At the DFT (r2SCAN) level, Zn3In2Se6 in R3 (+2.25% uniaxial strain along [11-20]) shows a theoretical minimum direct band gap of 1.359 eV.

According to HSE06+D3, orthorhombic POCl3 in Pmn21, No. 31 (at a pressure of 4.5 GPa) has a theoretical minimum direct band gap of 6.393 eV and a median optical transition energy of 12.07 eV.

At the SCAN level, tetragonal BaIn2O4 in I4/mmm, No. 139 shows a theoretical minimum direct band gap of 1.474 eV. In the lab, BaIn2O4 (monoclinic, P21/c) shows a band gap of 2.8 eV (powder, diffuse reflectance).

According to BLYP, tetragonal Ca3Hf2S7 in I4/mmm, No. 139 has a theoretical minimum direct band gap of 0.812 eV.

According to HSEsol, orthorhombic BeMg2SeTe2 in Imm2, No. 44 (+1.2% (010) biaxial strain) has a theoretical minimum direct band gap of 2.510 eV and a median optical transition energy of 6.012 eV.

At the hybrid DFT (HSE06) level, monoclinic CsTaSb2O8 in C2/m, No. 12 (lattice fixed to that of CsTaAs2O8) shows a theoretical minimum direct band gap of 4.478 eV.

According to DSH, CdNb2O6 in C2/m (-1.2% biaxial strain in the (001) plane) has a theoretical minimum direct band gap of 5.934 eV and a median optical transition energy of 10.27 eV.

According to HSE06+D3(BJ), SnO in Pmn21 (+5.4% shear strain between [001] and [010]) has a theoretical minimum direct band gap of 2.739 eV and a hole effective mass (harmonic mean over directions) of 0.660 m_0. Experimentally, unstrained SnO (P4/nmm) has a smallest direct gap of 2.5 eV.

According to GW (G0W0@PBEsol), monoclinic C5H10N2O5 in C2/c, No. 15 (at a pressure of 1 GPa) has a theoretical minimum direct band gap of 7.860 eV.

At the DD-r2SCANH level, Li7TaO6 in R3 (+1.5% shear strain between [11-20] and [1-100]) shows a theoretical minimum direct band gap of 7.814 eV.

At the TPSS level, cadmoselite (CdSe) shows a theoretical minimum direct band gap of 0.773 eV. Experimentally, it has a band gap of 1.75 eV (hexagonal, 293 K).

At the hybrid DFT (HSE06) level, tetragonal Cs2TeO2F4 in I4/mmm, No. 139 (at a pressure of 1 GPa) shows a theoretical minimum direct band gap of 5.335 eV.

At the DD-PBE0 level, triclinic C16H20Te2 in P-1, No. 2 shows a theoretical minimum direct band gap of 3.877 eV.

At the hybrid DFT (HSE06) level, γ-Mg2GeO4 shows a theoretical minimum direct band gap of 5.282 eV and a hole effective mass (harmonic mean over directions) of 0.933 m_0. Measurements on Mg2GeO4 (spinel, Fd-3m) find an optical gap of 5.1 eV (film, spectroscopic ellipsometry).

At the hybrid DFT (HSE06) level, monoclinic ordered Ge0.75Si0.25 in P21/m, No. 11 (-2% (001) biaxial strain) shows a theoretical minimum direct band gap of 0.374 eV.

According to DD-r2SCANH, monoclinic C7H5IO2 in P21, No. 4 has a theoretical minimum direct band gap of 4.335 eV.

According to mTASK, monoclinic Ge2Se5 in C2/m, No. 12 has a theoretical minimum direct band gap of 1.759 eV.

At the vdW-DF2 level, monoclinic C26H16O2 in P21/c, No. 14 (at a pressure of 0.5 GPa) shows a theoretical minimum direct band gap of 1.896 eV.

According to DFT (LDA), tetragonal KLaZrSnO6 in I-4, No. 82 ((110) biaxial strain, ε_∥ = +2%, ε_⊥ = 0) has a theoretical minimum direct band gap of 3.301 eV.

At the SG4 level, monoclinic C8H8N4O2 in P21/c, No. 14 (at a pressure of 1.5 GPa) shows a theoretical minimum direct band gap of 4.385 eV.

According to M06-SX, trigonal BeS in P-3m1, No. 164 has a theoretical minimum direct band gap of 6.163 eV and a hole effective mass (harmonic mean over directions) of 0.795 m_0.

At the r2SCAN+rVV10 level, monoclinic BiS2 in C2/c, No. 15 shows a theoretical minimum direct band gap of 0.835 eV.

According to DFT-PBEsol, tetragonal LiGaSe2 in I-42d, No. 122 has a theoretical minimum direct band gap of 2.118 eV. Experiment gives it a band gap of 3.3 eV (powder, diffuse reflectance).

According to B3LYP, triclinic C2H7N3O2 in P-1, No. 2 (-2.4% (010) biaxial strain) has a theoretical minimum direct band gap of 5.457 eV.